Simulation summary

r2SCAN meta-GGA gives TiRhCoPb (space group R3m) (using the TiRhCoSn cell parameters) a largest single-site spin moment (m_max) of 1.582 μB.

rVV10 gives C14H24Si2 (space group C2/m) (at 1.5 gigapascals) a theoretical energy band gap of 4.3 eV.

r2SCAN meta-GGA gives CV2 (space group Pbcn) a cell parameter a of 4.513 Å, a b of 5.745 Å, a c-axis length of 5.009 Å, a calculated density of 5.825 g cm⁻³, an average nearest-neighbor distance ⟨dNN⟩ of 2.004 Å and a shortest V nearest-neighbour distance of 2.004 Å. Measurements on it find a = 4.57, b = 5.742, c = 5.026 Å (diffraction, on the paper's own axes). Measurements on CV2 (phase not stated) find a density of 5.75 g/cm³ (X-ray).

r2SCAN meta-GGA gives M-type LuTaO4 (under biaxial strain of +2% in the (100) plane, other dimensions fixed) a harmonic mean of the directional hole effective masses of 1.734 m0, an E(ε) − E(0) of 10.46 meV per atom and a half-trace of the in-plane stress tensor (compression negative) of 7.447 GPa.

HSEsol gives CsNa2P (space group R-3m) a theoretical energy band gap of 0.8 eV.

r²SCAN+D3(BJ) predicts that La2AsN (space group P4/mmm) (+1.2% uniaxial strain parallel to [110]) has a cell volume per atom of 25 Å³ per atom.

GLLB-SC gives PbSbSe2I (space group C2/m) (at 3 GPa) a theoretical smallest direct gap of 1.744 eV.

LDA (VWN) gives CaMn2Sb2 (space group P-3m1) (remark: not the ground state) a total magnetic moment per atom of 1.1 μB/atom.